NiAs-type MnSb [P63/mmc]
functional: GGA-PBEsol
volume per atom: 19.6 Å^3/atom
measured: volume 21.42 Å³/atom (diffraction)

GaAl3N4 [P3m1, trigonal]
functional: PET-OMAD-S (machine-learned potential)
volume per atom: 10.7 Å^3/atom

Ti3SiO8 [C2/m, monoclinic], biaxial ε∥ = +0.8%, (001) plane
functional: GGA-PBE
volume per atom: 10.1 Å^3/atom

Ba2PbMoO6 [P4/mmm, tetragonal]
functional: GGA-PBE
volume per atom: 15.7 Å^3/atom

Pt2Cu3 [R-3m], -1% biaxial strain in the (11-20) plane
functional: PET-OMat-S (machine-learned potential)
volume per atom: 13.4 Å^3/atom

PbLa2TiO6 [R32, rhombohedral], at 6 GPa
functional: DFT-LDA
volume per atom: 15.4 Å^3/atom

BaSrZn2O2S2 [Amm2], -1.5% biaxial strain in the (001) plane
functional: PET-OMat-S+D3(BJ) (machine-learned potential)
volume per atom: 18.1 Å^3/atom

PbTiNAs [P3m1, trigonal]
functional: GGA-PBE
volume per atom: 20.0 Å^3/atom

trigonal lithium hexafluorozirconate
functional: SevenNet-l3i5+D3(BJ) (machine-learned potential)
volume per atom: 11.3 Å^3/atom
measured: volume 11.09 Å³/atom (diffraction)

paratellurite (tellurium dioxide)
functional: PET-OMAD-S (machine-learned potential)
volume per atom: 14.5 Å^3/atom
measured: volume 14.66 Å³/atom (diffraction)

monoclinic hafnia [P2_1/c, monoclinic], -2% [001] uniaxial strain
functional: PET-MAD-S 1.6 (machine-learned potential)
volume per atom: 11.4 Å^3/atom
measured: unstrained HfO2 (P21/c): volume 11.53 Å³/atom (diffraction)

SiSn [Cm], -1% biaxial strain in the (100) plane
functional: PET-OMAD-S (machine-learned potential)
volume per atom: 26.3 Å^3/atom